First-principles data

1. K2O6TiW in P4/mmm, no. 123: r²SCAN energy of formation -2.61 eV per atom
2. CdMg6Se3Te4 in R3m, no. 160: PBEsol volume 30.3 Å³ per atom
3. enargite AsCu3S4, +1.5% biaxial strain in the (001) plane: PET-MAD-S 1.6 (machine-learned potential) volume 18.5 Å³ per atom [measured: unstrained AsCu3S4 (Pmn21): volume = 18.46 Å³/atom (diffraction)]
4. GeHf4O16SiSn2 in P-4m2, no. 115, -2% uniaxial strain along [100]: PET-OMAD-S (machine-learned potential) (remark: doubtful: the cells may differ in a second way, such as a distortion that only some of them made, so their differences needn't come from the stated change) energy relative to the unstrained cell 2.778 meV/atom, uniaxial stress, positive in tension -4.857 GPa
5. MnRu3 in P4/mmm, no. 123: PBEsol (remark: doubtful) density of states within about 0.2 eV of the Fermi level 1.250 states/eV per atom, mean Fermi velocity 4.465 10⁵ m/s, Drude plasma energy (mean over directions) 8.520 eV, Drude plasma energy (in the basal plane) 8.775 eV, Drude plasma energy (along c) 7.986 eV, resistivity times mean free path, ρλ (mean over directions) 4.042 10⁻¹⁶ Ω m²
6. Al3B5N8 in P3m1, no. 156: PBE+D3(BJ) volume 9.7 Å³ per atom
7. rock-salt tin arsenide in Fm-3m, no. 225, +2.4% shear strain between [110] and [001]: LDA (VWN) theoretical band gap 0.00 eV
8. S3SeW2, two-dimensional crystal: LDA (remark: doubtful) mean electron mass 0.43 electron masses
9. D022 titanium trialuminide in I4/mmm, no. 139, at 1.5 GPa: PBEsol volume 15.4 Å³ per atom
10. Cu2InGaO4 in P-3m1: PBE shear modulus (Hill average) 41.68 GPa, Young's modulus (Hill average) 113.0 GPa, elastic constant C11 171.5 GPa, elastic constant C12 78.09 GPa, elastic constant C13 94.98 GPa
11. Pb3S2Se in P-3m1, no. 164, -1.6% biaxial strain in the (0001) plane: LDA volume 25.5 Å³ per atom
12. FeKO6V2 in P4mm, no. 99: PBE+U lattice constant a 5.405 Å, lattice constant c 5.063 Å